Computed values

| Crystal | Space group | System | Theory | Remark | Result | experiment |
|---|---|---|---|---|---|---|
| PbHgS2 | Pmc21 | on the lattice of CdHgS2 | DFT-PBEsol | without LO-TO splitting | highest Γ-point phonon frequency 289 cm-1 | - |
| Zn<sub>2</sub>SnCdTe<sub>4</sub> | C2/m | - | HISS | - | lowest zone-centre optic mode frequency (negative when imaginary) -35.09 cm-1 | - |
| TiHfSi | I4/mmm | - | DFT-PBEsol | without LO-TO splitting | highest Γ-point phonon frequency 354 cm-1 | - |
| Al<sub>3</sub>InSb<sub>4</sub> | R3m | - | DFT-PBEsol | doubtful | c-axis phonon thermal conductivity κ<sub>ph</sub> at room temperature 9.037 W/m-K | - |
| K<sub>2</sub>H<sub>2</sub>S | C2/c | - | PBEsol+SOC | - | cell volume per atom 20 Å3/atom | - |
| Ga<sub>2</sub>TeSe | R-3m | - | DFT (LDA) | - | density of states within about 0.2 eV of the Fermi energy 0.402 states/eV per atom; mean Fermi velocity ⟨v<sub>F</sub>⟩ 9.561 10⁵ m/s | - |
| GaCsS<sub>2</sub> | C2 | at the lattice parameters of CsGaSe<sub>2</sub> | DD-PBE0 | - | computed min. direct gap 5.171 eV | - |
| B3 beryllium telluride | - | under biaxial strain of +1.2% in the (110) plane | GFN1-xTB (tight binding) | - | cell volume per atom 22 Å3/atom | - |
| Zr<sub>2</sub>Y<sub>2</sub>GeSi | P4mm | - | DFT-r2SCAN | doubtful | ħω_p,ab 3.204 eV | - |
| CdCu<sub>2</sub>Cl<sub>4</sub> | P-42m | at the lattice parameters of Cu<sub>2</sub>ZnCl<sub>4</sub> | DFT-r2SCAN | - | computed min. direct gap 1.226 eV | - |
| Cu4SnGeS6 | Cm | - | PET-OMAD-S (machine-learned potential) | - | compression modulus 78 GPa | - |
| indium monosulfide | R-3m | [11-20]–[0001] shear strain: +3% | SevenNet-0+D3(BJ) (machine-learned potential) | - | lowest zone-centre optic mode frequency (negative when imaginary) 35.26 cm-1 | - |
| PdRb<sub>2</sub>F<sub>2</sub>I<sub>2</sub> | Pmm2 | - | DFT-PBEsol | without LO-TO splitting | highest Γ-point phonon frequency 387 cm-1 | - |
| zinc selenide | Fm-3m | under biaxial strain of +2% in the (001) plane | TPSS | - | cell volume per atom 19 Å3/atom | unstrained ZnSe (F-43m): volume 22.76 Å³/atom (diffraction) |
| AlNiCrTi | F-43m | - | DFT-PBEsol | without LO-TO splitting | highest Γ-point phonon frequency 334 cm-1 | - |
| Cu<sub>3</sub>AsSe<sub>4</sub> | I-42m | [110]–[001] shear strain: +4.5% | PET-MAD-S 1.6 (machine-learned potential) | - | lowest zone-centre optic mode frequency (negative when imaginary) 62.05 cm-1 | - |
| MgZn2O3 | P-3m1 | - | DFT-PBEsol | without LO-TO splitting | highest Γ-point phonon frequency 560 cm-1 | - |
| Mg3HgS4 | P-43m | at 1 GPa | DD-RSH-CAM | - | computed min. direct gap 3.633 eV | - |
| Cu<sub>2</sub>LaP<sub>2</sub> | I4/mmm | - | DFT-r2SCAN | - | room-temperature resistivity 31 uOhm cm | - |
| V<sub>2</sub>ZrN<sub>3</sub> | R32 | - | PBEsol+DMFT | - | largest paramagnetic-state d-shell local moment at long times 0.746 Bohr magnetons; maximum short-time (τ = 0) d-shell moment 1.806 Bohr magnetons; effective mass enhancement 1.538 | - |
| In5P4Sb | I-4 | on the lattice of In5As4Sb | PET-OMat-S (machine-learned potential) | without LO-TO splitting | highest Γ-point phonon frequency 274 cm-1 | - |
| Cu2SiSe3 | Imm2 | - | DFT-r2SCAN | - | lowest zone-centre optic mode frequency (negative when imaginary) 53.29 cm-1 | - |
| CaSrNI | P-3m1 | (0001) biaxial strain, ε<sub>∥</sub> = -1.5%, ε<sub>⊥</sub> = 0 | DFT-r2SCAN | - | computed min. direct gap 2.424 eV | - |
| Bi<sub>2</sub>In<sub>2</sub>CoAg | F222 | - | DFT-r2SCAN | - | density of states within about 0.2 eV of the Fermi energy 0.406 states/eV per atom; spin polarization ratio near the Fermi energy -0.33 %; maximum local spin moment 1.748 Bohr magnetons | - |